Calculated properties

Crystal, Space group, Case, Functional, Remark, Result, experimental value
Ni2PdPt2Fe5, P4/mmm, -, r2SCAN, -, a 2.666 Å; c-axis length 18.10 Å, -
Fe3LaBa2O9, P-3m1, "neutral barium vacancy defect (VBa), cell size N_atoms = 45", r2SCAN, -, mean outward NN displacement Δr around the defect 0.036 Å; max. displacement of host atoms 0.076 Å, -
Al2Si2O7, P21/c, "(010) face, d_slab = 4.7 Å", PBEsol, -, γ_surf 0.9 J/m2, -
Al2Mg6Sr, P4/mmm, "neutral magnesium vacancy defect (VMg) (site 2 of 3), cell size N_atoms = 72", r2SCAN, -, mean outward NN displacement Δr around the defect -0.006 Å; max. displacement of host atoms 0.059 Å, -
TiSiO4, F-43m, "neutral oxygen vacancy defect (VO), cell size N_atoms = 24", WC, -, calculated largest eigenvalue gap in the neighborhood of the Fermi level 2.658 eV; calculated energy separation between the highest filled and lowest empty states 2.658 eV, -
TaTi5, P-62m, -, PBEsol, -, lowest zone-center optical phonon frequency (negative if imaginary) 59.48 cm-1, -
Fr6H2Br3F, Cm, -, HSE06, -, D_calc 5.144 g/cm^3; average nearest-neighbor distance 3.325 Å; a 25.68 Å; cell parameter along the b axis 4.902 Å; c-axis length 8.733 Å; β (conventional cell) 110.1 °, -
Al3MnY3Ge2, P-62m, -, r2SCAN, not the ground state, density of states N(E) averaged over approximately E_F ± 0.4 eV 0.461 states/eV per atom; spin polarisation in the vicinity of the Fermi level -18.24 %; maximum site-projected spin moment 3.055 μ_B, -
Sn3S2Se4, C2/m, -, HSE06@PBE, -, calculated energy band gap 1.4 eV, -
B5As3Sb2, C2, "(100) surface, 7.8 Å film", r2SCAN, -, calculated lowest direct bandgap 0.482 eV, -
Cd5Se4Te, I-4, "(100) face, d_slab = 9.7 Å", HSE03, -, valence band maximum below the vacuum level 5.9 eV, -
CuPd3Fe, Cmcm, -, r2SCAN+rVV10, -, density of states N(E) averaged over approximately E_F ± 0.2 eV 0.451 states/eV per atom; spin polarisation in the vicinity of the Fermi level -40.99 %; maximum site-projected spin moment 3.506 μ_B, -
AlLa3O, Pm-3m, -, r2SCAN, -, mean atomic volume 25 Å3/atom, -
Zn3CdS3Se, P3m1, "substitutional gallium impurity at the cadmium site (GaCd) (next to 4 S), 1 out of 8", r2SCAN, "doubtful: the moment doesn't fit the electron count, so bands are partly filled on this k-mesh", total magnetization of the cell 0.778 μ_B; maximum site-projected spin moment 0.187 μ_B, -
Nb3Mo3SnGe, R3, "Sb substituting for Sn, 1 in 4", HSE12, -, density of states N(E) averaged over approximately E_F ± 0.4 eV 0.300 states/eV per atom, -
GaAl3Na4P4H4, Cm, -, PBEsol+D3, doubtful: it includes the strain energy of another functional's geometry, formation energy from the elements -0.5 eV/atom, -
Al7P2AsSb4, R3m, "substitutional germanium impurity at the antimony site (GeSb) (site 1 of 4), 1 out of 16", HSE06, -, calculated energy separation between the highest filled and lowest empty states 0.000 eV, -
RhNb, P4/mmm, "substitutional manganese impurity at the niobium site (MnNb), 1 out of 16", HISS, -, density of states N(E) averaged over approximately E_F ± 0.4 eV 0.503 states/eV per atom, -
Li4V4Os4SnPb3, P-43m, -, PET-MAD-S 1.6+D3(BJ) (machine-learned potential), -, polycrystalline transverse sound velocity 0.986 km/s; θ_D^el 135.4 K, -
NiC2N2S2, C2/m, "neutral C interstitial, 42-atom cell", LDA, -, total magnetization of the cell 9.964 μ_B; maximum site-projected spin moment 1.240 μ_B, -
Fe4LaSr3O12, Im-3m, "neutral carbon interstitial (C_i), cell size N_atoms = 40", HSE06, -, density of states N(E) averaged over approximately E_F ± 0.4 eV 0.067 states/eV per atom; spin polarisation in the vicinity of the Fermi level 99.98 %; maximum site-projected spin moment 3.994 μ_B, -
Si2CGe, Pmc21, "substitutional aluminum impurity at the silicon site (AlSi) (site 1 of 4), 1 out of 16", PBEsol, -, density of states N(E) averaged over approximately E_F ± 0.4 eV 0.161 states/eV per atom, -
BiTaNa2O6, R3, -, r2SCAN, -, a 5.572 Å; c-axis length 13.82 Å, -
Be2Ge2PAs3, C2, -, GAM, -, hole effective mass m_h* harmonically averaged over directions 0.212 mₑ; modulus of rigidity (Hill average) 55.50 GPa; Young's modulus (Voigt–Reuss–Hill average) 130.1 GPa; Poisson's ratio (Voigt–Reuss–Hill average) 0.172; longitudinal acoustic velocity (polycrystalline average) 5.686 km/s; polycrystalline transverse sound velocity 3.579 km/s, -
Ag7Al, I4/mmm, "(100) surface, 8.1 Å film", r2SCAN+SOC, -, work function 4.4 eV, -
Sn2CuLi2, -, "(001)-oriented slab, thickness ≈ 10 Å, Zn substituted for the outermost Li", HISS, doubtful, density of states N(E) averaged over approximately E_F ± 0.2 eV 0.417 states/eV per atom, -
Ti2WO6, P-31m, "(10-10) face, d_slab = 8.6 Å", r2SCAN, -, average nearest-neighbor distance 1.909 Å; slab thickness between the outermost nuclei 7.076 Å; minimum interatomic distance 1.869 Å, -
Pd6Pt2V, Fmmm, "(100) face, d_slab = 3.8 Å", r2SCAN, doubtful, density of states N(E) averaged over approximately E_F ± 0.2 eV 0.874 states/eV per atom, -
Ca4GeSe5, I4, "neutral H interstitial, 30-atom cell", r2SCAN, doubtful, total magnetization of the cell 0.333 μ_B; maximum site-projected spin moment 0.033 μ_B, -
Hf6N2O, P-31m, "P substituting for N, 1 in 6", optB88-vdW, -, density of states N(E) averaged over approximately E_F ± 0.4 eV 0.644 states/eV per atom, -
SnPb2Mg2S5, R3m, "neutral magnesium vacancy defect (VMg) (site 1 of 2), cell size N_atoms = 30", HSE06, -, mean outward NN displacement Δr around the defect 0.221 Å; max. displacement of host atoms 0.330 Å, -
HfPbO3, R-3, "(11-20) face, d_slab = 11.3 Å", PBEsol, -, calculated energy band gap 3.3 eV, "bulk HfPbO3 (perovskite, Pbam): band gap = 3.4 eV (optical measurement)"